Formation energy, by material and method

### Si2ON2 (Cmc21)
| source | value | notes |
|---|---|---|
| DFT (LDA) | -1.965 eV/atom | calculated |
| DFT-r2SCAN | -1.831 eV/atom | calculated |
| DFT-HSE06 | -1.738 eV/atom | calculated |
| lab | -888 kJ/mol, or -1.84 eV/atom | formation enthalpy, powder, 298.15 K, Knudsen-cell mass spectrometry |
| lab | -925 kJ/mol, or -1.917 eV/atom | formation enthalpy, sinoite, 298.15 K |

### chalcopyrite TlCuS2
| source | value | notes |
|---|---|---|
| DFT-HSE06 | -0.308 eV/atom | calculated |
| DFT-PBEsol | -0.253 eV/atom | calculated |
| DFT-PBE | -0.231 eV/atom | calculated |
| lab | -98.61 kJ/mol, or -0.2555 eV/atom | formation enthalpy, 298 K, EMF with liquid electrolyte |
| lab | -93.59 kJ/mol, or -0.2425 eV/atom | formation enthalpy, 298 K, EMF with Cu4RbCl3I2 solid electrolyte |

### hydromagnesite (Mg5(CO3)4(OH)2·4H2O)
| source | value | notes |
|---|---|---|
| r2SCAN+rVV10 | -1.815 eV/atom | calculated |
| lab | -6514.9 kJ/mol for Mg5(CO3)4(OH)2(H2O)4, or -1.8249 eV/atom | formation enthalpy, hydromagnesite, 298.15 K |

### FeGa3 (P42/mnm)
| source | value | notes |
|---|---|---|
| DFT-HSE06 | 0.053 eV/atom | calculated |
| MS2 | -0.194 eV/atom | calculated |
| PBE0 | 0.032 eV/atom | calculated |
| lab | -99.2 kJ/mol, or -0.257 eV/atom | formation enthalpy, powder, 298 K, direct synthesis calorimetry |

### Na4FeO3 (Cc)
| source | value | notes |
|---|---|---|
| DFT-r2SCAN | -1.422 eV/atom | calculated |
| PBE+U | -1.551 eV/atom | calculated |
| r2SCAN+U | -1.522 eV/atom | calculated |
| lab | -1206 kJ/mol, or -1.562 eV/atom | formation enthalpy, 298 K, acid solution calorimetry |
| lab | -1206 kJ/mol, or -1.563 eV/atom | formation enthalpy, 298 K, acid solution calorimetry |

### Y5Sn3 (P63/mcm)
| source | value | notes |
|---|---|---|
| DFT-PBEsol | -0.825 eV/atom | calculated |
| DFT (LDA) | -0.84 eV/atom | calculated |
| SevenNet-0 (machine-learned potential) | -0.776 eV/atom | calculated |
| lab | -582.4 kJ/mol, or -0.7545 eV/atom | formation enthalpy, calorimetry |

### cervantite (SbO2)
| source | value | notes |
|---|---|---|
| PBE0 | -1.352 eV/atom | calculated |
| DFT-HSE06 | -1.335 eV/atom | calculated |
| DFT (LDA) | -1.66 eV/atom | calculated |
| lab | -907.5 kJ/mol for Sb2O4, or -1.568 eV/atom | formation enthalpy, cervantite, 298.15 K |

### Mn2O3 (Pbca)
| source | value | notes |
|---|---|---|
| DFT-HSE06 | -1.897 eV/atom | calculated |
| DFT-PBE | -1.634 eV/atom | calculated |
| DFT-PBEsol | -1.631 eV/atom | calculated |
| lab | -958 kJ/mol, or -1.99 eV/atom | formation enthalpy, orthorhombic |
| lab | -958.1 kJ/mol, or -1.986 eV/atom | formation enthalpy, orthorhombic, 298 K |
| lab | -961.5 kJ/mol, or -1.993 eV/atom | formation enthalpy, powder, 298.15 K, solid-state emf |